According to PBEsol, Sb1 Sn1 (Pmma) ((1,1) superlattice) has a mean atomic volume of 27.6 A^3/atom. Experiment gives Sb1 Sn1 (Fm-3m) a volume of 28.79 Å³/atom (diffraction).
According to PBEsol, Bi1 Ru3 Sb1 Ti2 (R3m) ((1,1) superlattice) has a mean atomic volume of 17.0 A^3/atom.
According to PET-OMAD-S (machine-learned potential), ordered Mo0.5W0.5 (P4/nmm) ((4,4) superlattice) has a mean atomic volume of 15.5 A^3/atom.
At the r2SCAN level, Cr1 Cu1 Te2 (R-3m) shows a mean atomic volume of 27.5 A^3/atom.
According to HSE06, Al1 Ca2 La2 Zn2 (R3m) ((4,4) superlattice) has a mean atomic volume of 29.4 A^3/atom.
At the SOGGA level, TaVIr2 (P4/mmm) (3 + 3 superlattice) shows a mean atomic volume of 14.4 A^3/atom.
At the r2SCAN level, ordered Sc0.5In0.5N (Pmm2) ((3,3) superlattice) shows a mean atomic volume of 15.1 A^3/atom.
At the r2SCAN+rVV10 level, HfZrNi2Cu2Al2 (P-3m1) (2 + 2 superlattice) shows a mean atomic volume of 14.6 A^3/atom.
At the PBEsol level, O4 Sn1 Zr1 (P-4m2) ((1,1) superlattice) shows a mean atomic volume of 11.4 A^3/atom.
According to PET-OMat-S (machine-learned potential), Co8 Cu2 Ta1 W1 (P-4m2) ((1,1) superlattice) has a mean atomic volume of 11.8 A^3/atom.
According to r2SCAN, Hf1 Nb2 (Cmcm) has a mean atomic volume of 19.4 A^3/atom.
At the PBEsol level, Ga2 Nb2 Ta1 W1 (P4mm) ((1,1) superlattice) shows a mean atomic volume of 16.4 A^3/atom.
According to r2SCAN, S2 Se2 V1 Zn2 (C2) ((1,1) superlattice) has a mean atomic volume of 22.6 A^3/atom.
At the PBEsol level, AlGaTeSSe (Pc) (2 + 2 superlattice) shows a mean atomic volume of 28.1 A^3/atom.
At the r2SCAN level, Co2CuPtNi2Si6 (Pc) (2 + 2 superlattice) shows a mean atomic volume of 13.2 A^3/atom.
According to PBEsol, Co3 Ga1 Zr4 (P4/mmm) has a mean atomic volume of 16.2 A^3/atom.